Calculations on cobalt oxyfluoride (CoOF) (P4$_1$2$_1$2, No. 92) (spins parallel) with PBEsol yield a magnetic moment per atom of 0.66 μB/atom.
Calculations on CoNi$_5$Al$_2$ (I4/mmm, No. 139) with r²SCAN yield a magnetic moment per atom of 0.37 μB/atom.
With MGGAC, we obtain for Li$_3$CeSb$_2$ (P$\bar{3}$m1, No. 164) a magnetic moment per atom of 0.17 μB/atom.
Calculations on Sc3CoIn2 (P4/mmm) with LDA yield a magnetic moment per atom of 0.00 μB/atom.
With r2SCAN+rVV10, we obtain for MnRhCl$_6$ (C2, No. 5) (spins up-up-down) a magnetic moment per atom of 0.17 μB/atom.
With r2SCAN+SOC, we obtain for Cd$_2$WVN$_4$ (P$\bar{6}$m2, No. 187) a magnetic moment per atom of 0.11 μB/atom.
With LDA, we obtain for bcc iron a magnetic moment per atom of 2.10 μB/atom. In experiments on it, the saturation moment per atom is 2.218 μB.
Calculations on Fe$_5$Co$_2$Ni (I4/mmm, No. 139) with r²SCAN yield a magnetic moment per atom of 2.32 μB/atom.
Calculations on Mn$_2$Co$_{21}$B$_6$ (Fm$\bar{3}$m, No. 225) with LDA yield a magnetic moment per atom of 0.70 μB/atom.
Calculations on PuZn2 (Fd-3m) with PBEsol+SOC yield a magnetic moment per atom of 1.64 μB/atom.
With PBEsol, we obtain for CrPtPd$_6$ (P4/mmm, No. 123) a magnetic moment per atom of 0.26 μB/atom.
Calculations on Cu$_4$P$_2$O$_9$ (Pnma, No. 62) (on the lattice of Ni4P2O9) with HSE06 yield a magnetic moment per atom of 0.13 μB/atom.
Calculations on Rb$_3$CrO$_4$ (I$\bar{4}$2m, No. 121) (on the lattice of K3CrO4) with LDA+U yield a magnetic moment per atom of 0.12 μB/atom.
Calculations on C$_{10}$H$_{24}$Cu$_2$N$_4$O$_8$ (P$\bar{1}$, No. 2) (at 8 GPa) with HSE06+D3(BJ) (remark: not the ground state) yield a magnetic moment per atom of 0.04 μB/atom.
Calculations on Gd3AlO (P-4m2) (at 6 GPa) with r2SCAN+SOC yield a magnetic moment per atom of 0.00 μB/atom.
Calculations on MgFe$_2$B$_2$ (I4/mmm, No. 139) with PBEsol+SOC yield a magnetic moment per atom of 0.00 μB/atom.
Calculations on NpPd$_2$Si$_2$ (I4/mmm, No. 139) (+3.6% biaxial strain in the (110) plane) with HSE06 (remark: not the ground state) yield a magnetic moment per atom of 0.85 μB/atom.
With DD-r2SCANH, we obtain for Li$_2$MnCl$_4$ (I$\bar{4}$2m, No. 121) (+2.4% biaxial strain in the (001) plane) a magnetic moment per atom of 0.71 μB/atom.
Calculations on hexagonal triuranium octoxide (started as P-62m) with PBEsol yield a magnetic moment per atom of 0.18 μB/atom.
Calculations on VPt$_3$Se$_6$Te$_2$ (P3m1, No. 156) (+2% uniaxial strain along [11-20], other dimensions held) with rev-vdW-DF2 yield a magnetic moment per atom of 0.13 μB/atom.
Calculations on C$_4$H$_{12}$Br$_4$FeAs (F$\bar{4}$3m, No. 216) (at 2 GPa) with r2SCAN+rVV10 yield a magnetic moment per atom of 0.23 μB/atom.
Calculations on Mn4Fe2PbAs (P-4m2) with PBEsol (remark: doubtful) yield a magnetic moment per atom of 0.63 μB/atom.
With r²SCAN, we obtain for UCo4In (F-43m) (remark: doubtful) a magnetic moment per atom of 0.52 μB/atom.
Calculations on TiAl3-type VPt$_3$ with MS2 yield a magnetic moment per atom of 0.26 μB/atom. Experiment gives it a saturation moment per atom of 0.025 μB (4.2 K, high-field magnetization to 150 kOe).